DFT results

In3AlO6 (space group P-6m2), -0.8% uniaxial deformation along [11-20] by DD-r2SCANH → theoretical lowest direct band-gap energy E_dir 4.078 eV
MgTe (magnesium telluride) (space group R-3m), -2% uniaxial deformation along [11-20] by rVV10 → volume per atom 33.2 Å3/atom [experiment: unstrained MgTe (P63mc): volume 32.42 Å³/atom (diffraction)]
V2CAl (space group R-3m) by GGA-PBEsol → E_f -0.49 eV atom⁻¹ [experiment: V2CAl (P63/mmc): formation enthalpy -188 kJ/mol (give or take 0.037, at 298 K, from a reaction's equilibrium temperature)]
Au2ZnGe (space group Fm-3m) by HSE06 hybrid DFT (remark: doubtful: it includes the strain energy of another functional's geometry) → E_f 0.07 eV atom⁻¹
A15 V3Sn, -1% uniaxial deformation along [110] by HSE06 hybrid DFT → lowest zone-centre optic mode frequency (negative when imaginary) 87.67 cm-1
B1 zirconium mononitride, uniaxial ε_[001] = +2.4%, ε⊥ = 0 by PET-OMat-S (machine-learned potential) → total energy per atom referenced to zero strain 9.411 meV atom⁻¹, stress along the uniaxial loading direction (positive for tension) 9.904 GPa
RbKAu2SeS (space group Amm2) by r2SCAN meta-GGA → volume per atom 30.4 Å3/atom
VSeBr (space group P21/m) by HSE06+D3(BJ) → theoretical energy band gap 1.10 eV